DFT results

With PBE+rVV10L, we obtain for KMgScN2 [P-4m2] (+1.6% uniaxial strain along [001]) a volume per atom of 20 A^3/atom.
With LDA, we obtain for CaMnSn [P4/nmm] (remark: not the ground state) a density of electronic states g(E) within roughly 0.2 eV on either side of the Fermi level of 0.803 states/eV per atom, a spin polarization near E_F of -24.64 % and a maximum spin magnetic moment on a single atom of 3.861 μB.
Calculations on 1T-SnSSe (-0.5% biaxial strain in the (0001) plane) with PBE+D3(BJ) yield a volume per atom of 24 A^3/atom.
With SevenNet-0 (machine-learned potential), we obtain for LuTaO4 [P-4m2] a volume per atom of 11 A^3/atom. Measurements on LuTaO4 (P2/c) find a volume of 11.92 Å³/atom (diffraction).
With r2SCAN, we obtain for Hf5TiN6 [P4/mmm] (-1% uniaxial strain along [100]) a density of electronic states g(E) within roughly 0.4 eV on either side of the Fermi level of 0.321 states/eV per atom.
Calculations on Ga2SbCl [P-6m2] with PBE+SOC yield a density of electronic states g(E) within roughly 0.2 eV on either side of the Fermi level of 0.243 states/eV per atom.
Calculations on RbAgIn2Br8 [P-1] (at 4 GPa) with HSE06@PBE yield a calculated electronic band gap of 2.1 eV.
With rSCAN, we obtain for a two-dimensional structure of SnGeBi4Te8 an ionization potential (IP) of 5.1 eV.
With r2SCAN, we obtain for Cs4MnPd3F12 [R-3m] a net spin moment of 0.1 μB per atom.
With MACE-MPA-0+D3(BJ) (machine-learned potential), we obtain for cubic SrTiO3 [Pm-3m] (-1.2% biaxial strain in the (110) plane) a volume per atom of 12 A^3/atom. In the lab, unstrained SrTiO3 (Pm-3m) shows a volume of 11.91 Å³/atom (diffraction).
With PBE+D3(BJ), we obtain for W4S5Se3 [P3m1] (-0.5% biaxial strain in the (0001) plane) a strain perpendicular to the (0001) plane of 0.183 %.
With PBE+D3(BJ), we obtain for CuZn [R-3m] a density of electronic states g(E) within roughly 0.2 eV on either side of the Fermi level of 0.273 states/eV per atom and a mean carrier speed at the Fermi energy of 11.50 10⁵ m/s.
With CHGNet 0.3.0 (machine-learned potential), we obtain for NbRh3 [Pm-3m] a bulk modulus of 237 GPa.
With MS2, we obtain for MgSn5O6 [P4mm] (remark: doubtful: it includes the strain energy of another functional's geometry) a ΔH_f of -1.6 eV atom⁻¹.
Calculations on LiScO2 [R-3m] with PBEsol (remark: doubtful) yield a hole effective mass (harmonic mean over directions) of 1.524 mₑ.
Calculations on Sn2GeSi5 [Cmm2] with r2SCAN yield a hole effective mass (harmonic mean over directions) of 0.149 mₑ.
With PBE, we obtain for AlB2-type CrB2 [P6/mmm] (at 8 GPa) a volumetric strain of -3.195 %.
Calculations on MgSnO2 [P4mm] (at 2 GPa) with PBE+D3(BJ) yield a volume per atom of 16 A^3/atom.
Calculations on cubic perovskite SrNbO3 (+2.4% uniaxial strain along [111]) with PBEsol (remark: doubtful) yield a density of electronic states g(E) within roughly 0.2 eV on either side of the Fermi level of 0.238 states/eV per atom.
With PBE+D3(BJ), we obtain for W3MoS8 [Imm2] (+2.25% shear strain between [100] and [010]) (remark: doubtful) a m_e* of 0.55 mₑ.
Calculations on Sr2In2SnPb [P3m1] with r2SCAN (remark: doubtful: it includes the strain energy of another functional's geometry) yield a ΔH_f of -0.6 eV atom⁻¹.
With r2SCAN, we obtain for ScInN2 [C2/m] (remark: doubtful: it includes the strain energy of another functional's geometry) a ΔH_f of -1.0 eV atom⁻¹.
With RPBE, we obtain for InGaAsSb [Pmm2] a volume per atom of 31 A^3/atom.
With mBJ, we obtain for Hf3ZrO8 [P1] (remark: doubtful) a hole effective mass (harmonic mean over directions) of 2.598 mₑ.
With PBE+D3(BJ), we obtain for Sn4SSe5Te2 [P3m1] (+2% biaxial strain in the (0001) plane) a strain perpendicular to the (0001) plane of -2.329 %.
Calculations on ScNb3Al12 [P4mm] with MACE-MPA-0 (machine-learned potential) yield a ΔH_f of -0.4 eV atom⁻¹.
Calculations on InGa2ScN4 [P-42m] (+2% uniaxial strain along [100]) with PBEsol yield a volume per atom of 13 A^3/atom.
Calculations on rhombohedral perovskite KNbO3 (+1% biaxial strain in the (0001) plane) with PBEsol yield a m_e* of 0.62 mₑ.
With PET-OMat-S (machine-learned potential), we obtain for AgCrS2 [R3m] a volume per atom of 19 A^3/atom. Measurements on it find a volume of 18.11 Å³/atom (diffraction).
With EAM (force field), we obtain for TiAgAl [P3m1] an elastic constant C44 of 16.10 GPa, a VRH Poisson's ratio of 0.378, a longitudinal sound velocity v_l (polycrystalline) of 4.465 km s⁻¹, a polycrystalline transverse sound velocity of 1.979 km s⁻¹ and an elastic-constant Debye temperature T_D of 256.7 K.
With BLYP, we obtain for tetragonal SrZrO3 [I4/mcm] (remark: doubtful) a hole effective mass (harmonic mean over directions) of 2.401 mₑ.
Calculations on GeO2 [Pa-3] with PBEsol yield a D_calc of 6.642 g cm⁻³, an average distance from each atom to its closest neighbor of 1.926 Å, a cell parameter a of 4.712 Å and a ⟨d_NN⟩ (Ge site, 6-fold coordination) of 1.926 Å. In the lab, GeO2 (phase not stated) shows a density of 4.228 g/cm³ (given as specific gravity).